{"compound": "TaHf2C2", "space_group": "R-3m, #166", "system": "in the TaV2C2 lattice", "method": "optPBE-vdW", "near-Fermi-level density of states (DOS, window half-width ≈ 0.2 eV) [states/eV per atom]": 0.411}
{"compound": "MoRh4", "space_group": "I4/mmm, #139", "method": "PBEsol", "cell volume per atom [Å³/atom]": 13.8}
{"compound": "SrGe2I6", "space_group": "C2/m, #12", "system": "-1% (001) biaxial strain", "method": "mBEEF", "electron band mass [mₑ]": 0.52}
{"compound": "ScPt2Au", "space_group": "P4/mmm, #123", "method": "PBEsol", "spectral reflectance at 589 nm [%]": 64.40, "index of refraction at 589 nm": 5.480, "extinction coefficient at 589 nm": 4.426, "extinction coefficient at 193 nm": 1.681, "min. optical phonon freq. at Γ (imag. as negative) [cm⁻¹]": 111.6}
{"compound": "Cs2CeI6", "space_group": "P-3m1, #164", "method": "SevenNet-0 (machine-learned potential)", "cell volume per atom [Å³/atom]": 50.8}
{"compound": "Sc4ZrAg", "space_group": "P4/mmm, #123", "system": "+2.4% (001) biaxial strain", "method": "HSE06", "near-Fermi-level density of states (DOS, window half-width ≈ 0.2 eV) [states/eV per atom]": 0.857, "ΔE vs. the undeformed cell [meV atom⁻¹]": 9.667, "average in-plane stress (tensile positive) [GPa]": 2.523}
{"compound": "FeCo3Ni3", "space_group": "I4mm, #107", "method": "HSE06", "near-Fermi-level density of states (DOS, window half-width ≈ 0.2 eV) [states/eV per atom]": 0.393, "spin polarisation of the electronic states near the Fermi level [%]": -52.79, "highest spin moment of any atom [Bohr magnetons]": 3.223}
{"compound": "Cd2Ge3O8", "space_group": "C2/m, #12", "system": "+2.4% uniaxial deformation along [100]", "method": "TASK", "calculated bandgap [eV]": 3.41}
{"compound": "FePd2PtNi4", "space_group": "Pmmm", "method": "BEEF-vdW", "near-Fermi-level density of states (DOS, window half-width ≈ 0.4 eV) [states/eV per atom]": 1.180, "spin polarisation of the electronic states near the Fermi level [%]": -50.46, "highest spin moment of any atom [Bohr magnetons]": 3.013}
{"compound": "trigonal Se", "method": "HSE06", "calculated E_g (direct) [eV]": 1.088, "measured": "smallest direct gap 1.95 eV (at an unstated temperature)"}
{"compound": "V2RuPt3Si4", "space_group": "P-4m2", "system": "at 15 GPa", "method": "LAK", "near-Fermi-level density of states (DOS, window half-width ≈ 0.2 eV) [states/eV per atom]": 0.392, "spin polarisation of the electronic states near the Fermi level [%]": -19.14, "highest spin moment of any atom [Bohr magnetons]": 1.582}
{"compound": "BaPb2", "space_group": "P-3m1", "method": "PBEsol", "ΔE_f [eV atom⁻¹]": -0.51}
{"compound": "RhZn7", "space_group": "Fm-3m", "method": "MACE-MPA-0 (machine-learned potential)", "cell volume per atom [Å³/atom]": 14.4}
{"compound": "SrAg2GeS3Se", "space_group": "P2_1, #4", "method": "PBEsol+D3", "remark": "doubtful: it includes the strain energy of another functional's geometry", "ΔE_f [eV atom⁻¹]": -0.86}
{"compound": "C4H5BrIN3", "space_group": "P-1", "method": "rVV10", "remark": "doubtful", "orientationally averaged effective hole mass (harmonic average) [mₑ]": 5.288}
{"compound": "C6H14N2", "space_group": "P2_1/c, #14", "system": "(001) biaxial strain, ε_∥ = +2.25%, ε_⊥ = 0", "method": "HSE06+D3", "mean nearest-neighbour distance [Å]": 1.128, "shortest C–X distance (X in the first shell) [Å]": 1.091, "largest C–ligand distance in the first coordination shell [Å]": 1.106}